First-principles data

HSE06 gives ZnNiSi2O6 (C2/c) a strongest Raman line above 50 cm⁻¹ in HSE06 of 317 cm⁻¹, a scattering efficiency of the strongest Raman line above 50 cm⁻¹ in HSE06 of 22.3 10⁻⁹ per cm and steradian, a scattering efficiency of all the Raman lines above 50 cm⁻¹, longitudinal ones aside, in HSE06 of 89.5 10⁻⁹ per cm and steradian, a share of the strongest Raman line in the spectrum's area, in HSE06 of 25 % and a highest vibration at Γ, without the longitudinal shift, in HSE06 of 1081 cm⁻¹.
HSE06 gives ZrSnO4 (Cmmm) (remark: with a line 96% as strong at 470 cm⁻¹) a strongest Raman line above 50 cm⁻¹ in HSE06 of 602 cm⁻¹.
Measurements on BAs (F-43m) find a highest zone-centre phonon of 698 cm⁻¹ (zinc blende, single crystal, 294 K, Raman spectroscopy). HSE06 gives cubic BAs (F-43m) a strongest Raman line above 50 cm⁻¹ in HSE06 of 719 cm⁻¹, a scattering efficiency of the strongest Raman line above 50 cm⁻¹ in HSE06 of 3727.5 10⁻⁹ per cm and steradian, a scattering efficiency of all the Raman lines above 50 cm⁻¹, longitudinal ones aside, in HSE06 of 3727.5 10⁻⁹ per cm and steradian, a share of the strongest Raman line in the spectrum's area, in HSE06 of 100 % and a highest vibration at Γ, without the longitudinal shift, in HSE06 of 719 cm⁻¹.